| Crystal | Symmetry | System | Method | Remark | Result | observed |
|---|---|---|---|---|---|---|
| half-Heusler MnCoSb | F-43m | - | DFT (PBEsol) | - | Fermi-surface average of v_F 2.424 10⁵ m/s; largest on-site spin moment 3.203 μB | - |
| Sr2AsH | P4/mmm | - | DFT (PBEsol) | - | mean atomic volume 26 A^3/atom | - |
| PbSi3CGe3 | R3m | external pressure of 1.5 GPa | GFN1-xTB (tight binding) | - | mean atomic volume 21 A^3/atom | - |
| Ag2GaFeTe4 | I-4 | - | PET-OMat-S (machine-learned potential) | - | enthalpy of formation -0.1 eV per atom | - |
| CoNiB2 | Pmn21 | -0.5% axial strain in the [100] direction | PET-OMat-S (machine-learned potential) | - | mean atomic volume 8 A^3/atom | - |
| beta-lithium sulfate | - | -2% axial strain in the [010] direction | SevenNet-l3i5 (machine-learned potential) | - | mean atomic volume 12 A^3/atom | unstrained Li2SO4 (P21/c): volume 11.70 Å³/atom (diffraction) |
| SiO2 (silica) | P6222 | +2% biaxial strain parallel to (0001), zero out-of-plane strain | non-SCC DFTB (tight binding) | - | strain energy 9.702 meV per atom; mean in-plane stress (negative in compression) 5.810 GPa | - |
| HgBe3S2Se2 | P3m1 | - | DFT (PBEsol) | - | enthalpy of formation -0.7 eV per atom | - |
| CaZnAsBr | R3m | - | MACE-MPA-0 (machine-learned potential) | doubtful: it relaxed to a cell whose proportions differ from the given one's by over 8%; without LO-TO splitting | highest phonon wavenumber at q = 0 (without LO–TO splitting) 242 cm-1 | - |
| InFeNP | Pmm2 | -1.5% (001) biaxial strain | DFT (PBEsol) | - | electronic density of states near the Fermi level (within about 0.2 eV) 0.469 states/eV per atom; strain energy 5.045 meV per atom; mean in-plane stress (negative in compression) -3.704 GPa | - |
| cubic titanium disulfide | - | +2.25% (001) biaxial strain | hybrid DFT (HSE06) | - | theoretical energy gap 0.3 eV | TiS2 (P-3m1): band gap 0.3 eV (give or take 0.1, an indirect gap, at an unstated temperature, by angle-resolved photoemission, on a nearly stoichiometric sample) |
| Nb4AsP3 | C2 | +0.8% biaxial strain in the (001) plane | DFT (PBEsol) | doubtful | electronic density of states near the Fermi level (within about 0.2 eV) 0.119 states/eV per atom | - |